Computed values

Compound & Symmetry & Case & Functional & Remark & Result & measured \\
\hline
Rh2O3(II)-type indium oxide & - & [010] axis strained uniaxially by +0.75% & r²SCAN+D4 & - & calculated minimum direct band gap 1.593 eV & unstrained In2O3 (cubic bixbyite, Ia-3): band gap 2.7 eV (single crystal, photoemission) \\
tetragonal ruthenium monoboride & I41md & - & r²SCAN+D3(BJ)-ATM & - & bulk resistivity × MFP, basal plane 9.716 10⁻¹⁶ Ω m²; bulk resistivity × MFP, c direction 10.10 10⁻¹⁶ Ω m² & - \\
trigonal In2AlP3 & P-3m1 & (0001) biaxial strain, ε = -3% & DFT-PBEsol & - & resistivity ρ at 300 K 37 micro-ohm cm & - \\
FrAgF5 & C2/m & +1% biaxial strain in the (010) plane & DFT-r2SCAN & - & calculated band gap E_g 0.0 eV & - \\
Ir3Cu & Pmmm & - & PET-OMAD-S (machine-learned potential) & without LO-TO splitting & highest optical phonon frequency at Γ 222 cm^-1 & - \\
rhombohedral ordered Mg0.5Zn0.5Se0.5Te0.5 & R3m & - & BEEF-vdW & - & mean atomic volume 29 A^3/atom & - \\
rhombohedral CaBi2SnO6 & R3 & - & HSE12 & - & calculated band gap E_g 4.7 eV & - \\
tetragonal Nb5Mo3 & P4/mmm & under an applied pressure of 6 GPa & DFT-HSE06 & without LO-TO splitting & highest optical phonon frequency at Γ 270 cm^-1 & - \\